Calculated properties

* lithium copper nitride (Li7Cu2N3) (space group R-3m, No. 166): MACE-MPA-0+D3(BJ) (machine-learned potential) volume 10.5 A^3/atom
* tantalum chromium nitride (TaCrN2) (space group P4/mmm, No. 123), +3% biaxial strain in the (001) plane: GGA-PBEsol unit-cell edge length a 3.119 Å, c lattice constant 4.181 Å, theoretical density 10.65 g/cm³, average nearest-neighbor distance 2.091 Å, shortest N–X distance (X in the first shell) 2.091 Å, distance from N to its farthest first-shell neighbor 2.205 Å
* indium copper oxide (InCuO) (space group C2/c, No. 15), at 5 GPa: r²SCAN distance from O to its farthest first-shell neighbor 1.825 Å, ΔV/V -8.971 %
* HfSSe (space group P3m1, No. 156), +1.5% biaxial strain in the (0001) plane: LDA lowest zone-center optical phonon frequency (negative if imaginary) 108.4 cm⁻¹
* PbGe5C2 (space group P3m1, No. 156): r2SCAN+rVV10 volume 20.2 A^3/atom
* ordered PbS0.75Te0.25 (space group Cm, No. 8): LDA (remark: doubtful) enthalpy of formation -0.43 eV atom⁻¹
* Co-Ag-Pd compound Co2AgPd (space group P2/m, No. 10): WC magnetization M 0.95 μB per atom
* Ga3AlN4 (space group P3m1): PET-OMAD-S (machine-learned potential) GH 104.3 GPa, VRH-averaged elastic modulus E 263.9 GPa, elastic stiffness c11 342.3 GPa, elastic stiffness c12 132.1 GPa, elastic stiffness c13 92.24 GPa, elastic stiffness c33 365.9 GPa
* rock-salt InN (space group Fm-3m, No. 225): RPBE volume 13.4 A^3/atom; vs experiment: InN (P63mc): volume 15.39 Å³/atom (diffraction)
* 1T-HfS2 (space group P-3m1, No. 164), +0.8% biaxial strain in the (0001) plane: PBE+D3(BJ) lowest zone-center optical phonon frequency (negative if imaginary) 150.1 cm⁻¹, average ε∞ 8.803, zero-frequency electronic refractive index (directional average) 2.967; vs experiment: unstrained HfS2 (CdI2 type, P-3m1): electronic permittivity 5.3 (in the basal plane, 298 K, infrared reflectance); unstrained HfS2 (P-3m1): refractive index 2.49
* yttrium oxide (YO) (space group F-43m, No. 216), +2% biaxial strain in the (110) plane: GGA-PBEsol volume 18.1 A^3/atom
* lead bromide (PbBr2), nanosheet: LDA ionization potential 7.02 eV
* titanium palladium nickel silicide (TiPdNi2Si8) (space group Cmmm, No. 65): WC D(E) averaged from about 0.4 eV below to about 0.4 eV above EF 0.427 states/eV per atom
* zirconium niobium nitride (ZrNbN2) (space group P3m1, No. 156): PET-OMAD-S (machine-learned potential) compression modulus 260 GPa
* ordered Mg0.6Cd0.4O (space group Immm, No. 71), on the lattice of Mg3Zn2O5: MACE-MPA-0 (machine-learned potential) GH 103.9 GPa, VRH-averaged elastic modulus E 274.7 GPa
* sodium lithium vanadium oxide (NaLi4VO4) (space group Pmmn, No. 59): r²SCAN highest spin magnetic moment among all atomic sites 1.790 μB